When a neutral Zn interstitial in LaAg4Zn8 (C2/m) (26-atom cell, from the pure elements) is calculated with vdW-DF (remark: doubtful: it includes the strain energy of another functional's geometry), the formation energy is -0.06 eV.
When ordered BiSeI0.5Cl0.5 (Pmn2_1) is calculated with DFT-r2SCAN, the harmonic mean of the directional hole effective masses is 1.719 mₑ.
When Ta substituting for Nb in NiNbP2 (P63/mmc) (1 in 8) is calculated with DFT-r2SCAN, the substitution energy is 0.25 eV.
When YH2Cl (P6/mmm) is calculated with DFT-PBEsol, the stiffness matrix element C44 is 3.13 GPa and the ν (Hill average) is 0.327.
We ran optPBE-vdW on the point defect Se(Si)⁰ (next to 2 Se and 2 Si) in a sheet of Si2Se (Se-rich limit, 24-atom supercell) (remark: doubtful: it includes the strain energy of another functional's geometry) and found that its formation energy is 1.71 eV.
When MgSnAt4 (C2/m) is calculated with MGGAC, the harmonic mean of the directional hole effective masses is 0.586 mₑ.
We ran PBE0@PBE on a freestanding sheet of ordered Hf0.8Zr0.2Se2 (C2/m) (1 layer thick) and found that its theoretical lowest direct bandgap is 2.856 eV.
When the point defect Cu(Zn) in tetragonal spinel ZnV2O4 (substitution level 1/4) is calculated with r2SCAN+D3(BJ)-ATM (remark: not the ground state), the density of states N(E) averaged over approximately EF ± 0.4 eV is 0.499 states/eV per atom, the spin polarisation of the electronic states near the Fermi level is 99.54 %, the net magnetic moment of the simulation cell (spin only) is 15 μ_B and the highest spin moment of any atom is 1.561 μ_B.
We ran DFT-HSE06 on the HgGeSe (110) surface (Pmn2_1) (slab thickness = 9.9 Å) and found that its theoretical bandgap energy is 0.69 eV.
When the point defect Br(At) (22-fold site) in BaH2At (Cm) (substitution level 1/8) is calculated with DFT-HSE06 (remark: doubtful: it includes the strain energy of another functional's geometry), the substitution energy is -0.39 eV.
When Ca5ZnO6 (C2/m) is calculated with rigid-ion Morse (force field), the shear modulus (VRH average) is 66.52 GPa, the Young's modulus E in the Hill approximation is 169.1 GPa, the ν (Hill average) is 0.271, the polycrystalline longitudinal sound velocity is 7.388 km/s, the polycrystalline shear wave velocity is 4.141 km/s and the Debye temperature ΘD from the average sound velocity is 585.0 K.
We ran WC on a neutral Ag vacancy in AgRhF4 (C2/c) (24-atom cell) and found that its net magnetic moment of the simulation cell (spin only) is 0.990 μ_B and its highest spin moment of any atom is 0.216 μ_B.
We ran TM on the (100) surface of Y5TeSe5 (C2/m) (12.2 Å film) (remark: doubtful: it includes the strain energy of another functional's geometry) and found that its E_surf is 1.37 J/m2.
When the (10-10) surface of IrPd2Te6 (P-31m) (12.3 Å film) is calculated with HISS (remark: doubtful: it includes the strain energy of another functional's geometry), the E_surf is 0.60 J/m2.
When a sheet of Zr2SeTe3 (P-3m1) (2 layers) is calculated with r2SCAN+D3(BJ), the cleavage energy is 0.37 J/m2.
We ran DFT-r2SCAN on Mg4CuSe5 (Immm) and found that its density of states N(E) averaged over approximately EF ± 0.4 eV is 0.329 states/eV per atom.
We ran DFT-r2SCAN on Rb2TcCl2I4 (C2/m) and found that its volume per atom is 36.0 Å³ per atom.
We ran DFT (LDA) on a neutral Bi-on-Mo antisite in MoBiF6 (R-3) (32-atom cell, from the pure elements) (remark: doubtful: it includes the strain energy of another functional's geometry) and found that its formation energy is -0.40 eV.
As measured, CrN (Fm-3m) has a volume of 8.92 Å³/atom (diffraction). When rocksalt chromium nitride (Fm-3m) is calculated with DFT-r2SCAN (remark: not the ground state; doubtful), the volume per atom is 9.2 Å³ per atom.
We ran DFT-PBEsol on the point defect Ga(Mg) (site 2 of 2) in ordered Mg0.75Hg0.25S (Pmn2_1) (substitution level 1/12) and found that its substitution energy is 2.44 eV.
When the ZrPd5In4 (101) surface (P4/mmm) (slab thickness = 13.0 Å) is calculated with DFT-PBEsol, the density of states N(E) averaged over approximately EF ± 0.2 eV is 0.493 states/eV per atom.
We ran DFT-HSE06 on the point defect V(Ga)⁰ (next to 1 N) in InGa2N2As (P3m1) (24-atom supercell, referenced to the pure elements) (remark: doubtful: it includes the strain energy of another functional's geometry) and found that its formation energy is 1.93 eV.
When the (010) surface of CuHgInTe3 (Cm) (8.9 Å film) is calculated with DFT-r2SCAN, the ionisation energy is 4.89 eV.
We ran DFT-PBEsol on the (010) surface of Ba2CaTaO6 (C2/m) (8.9 Å film) and found that its mean nearest-neighbor separation is 2.137 Å, its film thickness measured between the outermost atomic centers is 8.281 Å and its shortest nearest-neighbor distance is 1.885 Å.
We ran TPSS on Ag substituting for Mo in MoP2 (Cmc21) (12.5% Ag) and found that its density of states N(E) averaged over approximately EF ± 0.4 eV is 0.289 states/eV per atom.
When the (11-20) surface of LiSbO3 (R-3c) (10.4 Å film) is calculated with DFT-r2SCAN, the electron affinity is 5.96 eV.
Experimentally, ZnO (wurtzite, P63mc) has a band gap of 3.37 eV (bulk). When zinc oxide (R3m) is calculated with HISS, the theoretical bandgap energy is 3.38 eV.
We ran HSE12s on the Ba4PI5 (100) surface (C2/m) (slab thickness = 10.1 Å) and found that its theoretical bandgap energy is 2.49 eV.
We ran DFT-r2SCAN on the point defect V(Cd)⁰ (site 2 of 3) in cadmium sulfide (R3m) (24 atoms per supercell) and found that its net magnetic moment of the simulation cell (spin only) is 1.91 μ_B and its highest spin moment of any atom is 0.380 μ_B.
When CdAt2 (C2/m) is calculated with r2SCAN+rVV10, the B0 is 19 GPa.
When ordered SrNiSn0.5Si1.5 (Cm) is calculated with SOGGA11, the density of states N(E) averaged over approximately EF ± 0.4 eV is 0.449 states/eV per atom.
When the BaBi3 (311) surface (Pm-3m) (slab thickness = 9.1 Å) is calculated with HSE12s, the theoretical bandgap energy is 0.00 eV.